cubic CsSnCl3, on the r2SCAN+rVV10 structure; mTASK; theoretical minimum vertical gap between the valence and conduction bands: 1.58 eV [observed: band gap 2.83 eV (cubic perovskite, powder, 300 K, UV-visible diffuse reflectance)]
α-VIr (Cmmm); DFT (r2SCAN); cell parameter a: 5.747 Å; cell length b: 6.731 Å; length of lattice vector c: 2.811 Å [observed: a = 5.791, b = 6.756, c = 2.796 Å (diffraction, on the paper's own axes)]
antifluorite Mg2Si; hybrid DFT (HSE06); theoretical band gap: 0.56 eV [observed: band gap 0.77 eV (cubic)]
K2Si2O5 (Cc); hybrid DFT (HSE06); volume: 15.7 A^3/atom [observed: volume 15.15 Å³/atom (150 K, diffraction)]
B1 YN, on the r2SCAN structure; LC-ωPBE; theoretical minimum vertical gap between the valence and conduction bands: 6.38 eV [observed: smallest direct gap 1.45 eV (powder, optical absorption edge)]
trigonal Te (P3121); DFT-LDA; cell parameter a: 4.275 Å; length of lattice vector c: 5.926 Å [observed: a = 4.457, c = 5.927 Å (A8 (Se type), hexagonal, 298 K)]
pyrochlore Y2Ti2O7 (Fd-3m); vdW-DF2; B0: 175 GPa [observed: bulk modulus 204 GPa (high-pressure X-ray diffraction)]
MnPd (Pm-3m); revTPSS; volume: 14.2 A^3/atom [observed: volume 15.63 Å³/atom (diffraction)]
anti-CdI2-type Ta2C; PET-OMATPES (a learned potential that was trained on r2SCAN), at its own relaxed structure and not DFT's; volume: 13.8 A^3/atom [observed: volume 13.77 Å³/atom (293 K, diffraction)]
monoclinic ZrSe3 (P2_1/m), on the r2SCAN+rVV10 structure; an optimally tuned hybrid with spin-orbit coupling; theoretical band gap: 1.10 eV [observed: optical gap 1.25 eV (ZrSe3 type)]
hexagonal YCo3B2 (P6/mmm); PBE+D3; cell parameter a: 4.963 Å; length of lattice vector c: 2.977 Å [observed: a = 5.051 Å (298 K)]
D022 VAl3; r2SCAN-L; volume: 14.3 A^3/atom
alpha-La; r2SCAN+D3; magnetization M: 0.00 Bohr magnetons per atom
beta-RuP4 (P-1); r2SCAN+D4; volume: 15.5 A^3/atom [observed: volume 15.44 Å³/atom (diffraction)]
monoclinic YCl3 (C2/m); r2SCAN+D4; volume: 30.8 A^3/atom [observed: volume 31.05 Å³/atom (diffraction)]
Ca2InNbO6 (P21/c); PBE0; high-frequency dielectric constant: 4.10
LBO (LiB3O5) (Pna2_1), on the r2SCAN structure; HSE06 with spin-orbit coupling; theoretical minimum vertical gap between the valence and conduction bands: 8.35 eV [observed: band gap 7.75 eV (298 K, direct)]
rock-salt SrTe (Fm-3m); revPBE+D3; orientation-averaged shear modulus G: 22.5 GPa; isotropic Young's modulus: 55.8 GPa; ν_iso: 0.241; elastic constant C11: 92.6 GPa; elastic constant C12: 7.4 GPa; elastic constant C13: 7.4 GPa
AlB2-type ScB2 (P6/mmm); hybrid DFT (HSE06); volume: 10.0 A^3/atom [observed: volume 10.08 Å³/atom (diffraction)]
MgO (Fm-3m); HSE06+D3; ε(0): 9.0 [observed: static permittivity 10 (NaCl type, at 1 MHz)]
chalcopyrite CuInTe2; PBE+D3; orientation-averaged shear modulus G: 19.6 GPa; isotropic Young's modulus: 51.9 GPa; ν_iso: 0.325; elastic constant C11: 65.3 GPa; elastic constant C12: 41.9 GPa; elastic constant C13: 41.1 GPa [observed: Young's modulus 64 GPa (chalcopyrite, ultrasound), Poisson's ratio 0.313]
CsCl-type CsAu (Pm-3m); DFT (PBE); volume: 41.8 A^3/atom [observed: volume 38.60 Å³/atom (293 K, diffraction)]
orthorhombic Ca2CuO3 (Immm); revTPSS; formation energy: -2.21 eV/atom
orthorhombic MoO3; r2SCAN+D4; formation energy: -2.07 eV/atom [observed: formation enthalpy -745.3 kJ/mol (298 K, Kubaschewski thermochemical tables)]
chalcopyrite AgGaS2 (I-42d); hybrid DFT (HSE06); B0: 65 GPa [observed: bulk modulus 67 GPa (chalcopyrite)]
1T-NiTe2 (P-3m1); BEEF-vdW; magnetization M: 0.00 Bohr magnetons per atom
monoclinic Ba6SbB3S12 (P2_1/c); LAK; cell parameter a: 13.130 Å; cell length b: 21.406 Å; length of lattice vector c: 8.645 Å; ∠(a, c): 102.23 degrees
Bi2WO6 (Pca21); r2SCANh; theoretical band gap: 3.32 eV
monoclinic SbTeI (C2/m), on the r2SCAN+rVV10 structure; G0W0 from r2SCAN, plus r2SCAN's shift by spin-orbit coupling; theoretical minimum vertical gap between the valence and conduction bands: 1.60 eV
monoclinic Tl2SnS3 (C2/m); hybrid DFT (HSE06); volume: 29.5 A^3/atom [observed: volume 27.15 Å³/atom (diffraction)]
rock-salt GdN; LAK; volume: 15.9 A^3/atom [observed: volume 15.62 Å³/atom (diffraction)]
cubic Laves phase HfCo2; r2SCAN0; volume: 15.2 A^3/atom [observed: volume 13.68 Å³/atom (diffraction)]